At the HSE06 level, La4CoNi3O10 (P-1) shows a total magnetic moment per atom of 0.28 Bohr magnetons per atom.
At the GGA-PBEsol level, a neutral cobalt-on-boron antisite (site 1 of 2) in MgScCo<sub>4</sub>B<sub>4</sub> (P4/mmm) (40-atom supercell) shows a density of states N(E) averaged over approximately E<sub>F</sub> ± 0.4 eV of 0.535 states/eV per atom.
According to r²SCAN, Mg<sub>2</sub>Zn<sub>8</sub>Se<sub>2</sub>Te<sub>5</sub>S<sub>3</sub> (Pm) has an average volume per atom of 25.2 Å3/atom.
According to HSE06, a (001) film of AlSn<sub>4</sub> (thickness: approx. 13 Å) has a calculated E<sub>g</sub> of 0.00 eV.
At the TASK level, a sheet of GeP (P-3m1) (2 layers) shows an ionization energy of 5.03 eV.
According to r²SCAN, an yttrium dopant on a calcium site in ilmenite-type CaSnO<sub>3</sub> (substituted fraction x = 1/8) has a calculated maximum gap around the Fermi energy of 3.554 eV and a calculated ε(lowest unoccupied) − ε(highest occupied) of 0.000 eV. Experimentally, undoped CaSnO3 (R-3) has a band gap of 4.4 eV (powder, optical absorption).
At the HSE06 level, the Rb<sub>2</sub>ZrCl<sub>2</sub>I<sub>4</sub> (0 0 1) surface (C2/m) (6.4 Å slab) shows a calculated E<sub>g</sub> of 3.00 eV.
According to HISS, CuAl4 (R-3m) has a density of states N(E) averaged over approximately E<sub>F</sub> ± 0.2 eV of 0.283 states/eV per atom.